[GGA-PBE] Na2ReMoO6 (R-3), +3.6% shear strain between [1-100] and [0001]: mean nearest-neighbor separation = 2.073 Å, d_min(Re–first shell) = 1.923 Å, d_max from Re to its first coordination shell = 1.961 Å
[GGA-PBE] pyrite-type silicon(IV) oxide (Pa3̄), 8 GPa: electron band mass = 0.36 m_0; vs experiment: SiO2 (amorphous): electron mass = 0.5 m_e (film, tunnelling effective mass, thermally grown thin oxide, Fowler-Nordheim tunnelling)
[GGA-PBE] monoclinic lutetium orthotantalate (LuTaO₄) (Pc) (remark: doubtful: it includes the strain energy of another functional's geometry): ΔHf = -3.36 eV/atom
[GGA-PBEsol] SrCaMn2Bi4 (P4mm), +1.2% uniaxial strain along [100] (remark: not the ground state; doubtful): electronic density of states near the Fermi level (within about 0.2 eV) = 0.645 states/eV per atom
[GGA-PBE] CuPt-ordered In₀.₅Ga₀.₅Sb (R3m), under uniaxial strain of -2.4% in the [0001] direction: ΔE vs. the undeformed cell = 4.247 meV/atom, axial stress under uniaxial loading (tensile positive) = -1.683 GPa
[GGA-PBEsol] rhombohedral Al₂NP (R3m), (0001) plane strained biaxially by +1.5% (remark: without LO-TO splitting): highest-frequency Γ mode without LO–TO splitting = 640 cm^-1
[GGA-PBEsol] rhombohedral ordered In₀.₅Al₀.₅P₀.₅As₀.₅ (R3m), (0001) plane strained biaxially by -1%: ΔE vs. the undeformed cell = 2.200 meV/atom, average in-plane stress (tensile positive) = -1.471 GPa
[r2SCAN meta-GGA] cubic FeGa₄ (Im3̄m) (remark: doubtful): electronic density of states near the Fermi level (within about 0.4 eV) = 0.667 states/eV per atom
[HSE06 hybrid DFT] WMoSe2Te2 (P-6m2), -2.25% biaxial strain in the (0001) plane: calculated VBM–CBM gap = 0.80 eV
[optB88-vdW] ZrCl (R-3m): mean magnitude of the group velocity on the Fermi surface = 2.079 10⁵ m/s
[PBE+U] rhombohedral MgGeTi₂O₆ (R3): calculated minimum direct band gap = 2.208 eV
[GGA-PBEsol] MoSSe, two-dimensional crystal, ε_biax = +4.8% in plane (remark: without LO-TO splitting): highest-frequency Γ mode without LO–TO splitting = 416 cm^-1
[PBE+U] LiFeF4 (P21/c): calculated Eg sampled on the k-grid (possibly larger than the full-zone gap, set to 0 when less than 0.1 eV) = 3.97 eV
[GGA-PBE] orthorhombic AgPdSi₂ (Cmcm): ΔHf = -0.06 eV/atom
[rev-vdW-DF2] 1T-titanium(IV) selenide, 6 GPa: V/N = 19.2 Å³ per atom; vs experiment: TiSe2 (P-3m1) at ambient pressure: volume = 21.80 Å³/atom (diffraction)
[GGA-PBEsol] orthorhombic ordered Sc₀.₄In₀.₂Al₀.₄N (Immm), 1.5 GPa: calculated minimum direct band gap = 1.514 eV
[GGA-PBE] orthorhombic Cu₃AsS₄ (Pmn2₁): d_max from As to its first coordination shell = 2.306 Å
[GGA-PBEsol] rock-salt cadmium(II) telluride: density = 7.441 g cm⁻³, mean nearest-neighbor separation = 2.992 Å, length of lattice vector a = 5.984 Å, average of the 6 shortest interatomic distances from the Cd site = 2.992 Å; vs experiment: CdTe (cubic, F-43m): density = 5.85 g/cm³
[GGA-PBEsol] tetragonal WSi2 (I4/mmm), -3.6% biaxial strain in the (001) plane, other dimensions held: calculated VBM–CBM gap = 0.00 eV; vs experiment: WSi2 (hexagonal, P6222): band gap = 0.4 eV (film, resistivity vs temperature)
[optB86b-vdW] MgAl2SnO6 (R32), at 4 GPa: direction-averaged hole mass mh (harmonic mean) = 0.699 m_0
[PET-OMat-S (machine-learned potential)] trigonal Ru₃Ir (P3̄m1), (112̄0) plane strained biaxially by -1%: V/N = 13.8 Å³ per atom
[rVV10] Ge2V2Te5 (P-3m1), -1.5% biaxial strain in the (0001) plane: V/N = 26.7 Å³ per atom
[HSE06 hybrid DFT] CdZnSSe (R3m): calculated minimum direct band gap = 1.699 eV; vs experiment: Cd0.5Zn0.5S0.5Se0.5 (wurtzite, P63mc): band gap = 2.43 eV (film, 300 K, optical transmission)
[HSE06@PBE] orthorhombic ordered Sn₀.₅Si₀.₅O₂ (Cmmm), +1% (010) biaxial strain, out-of-plane dimension fixed: calculated minimum direct band gap = 3.744 eV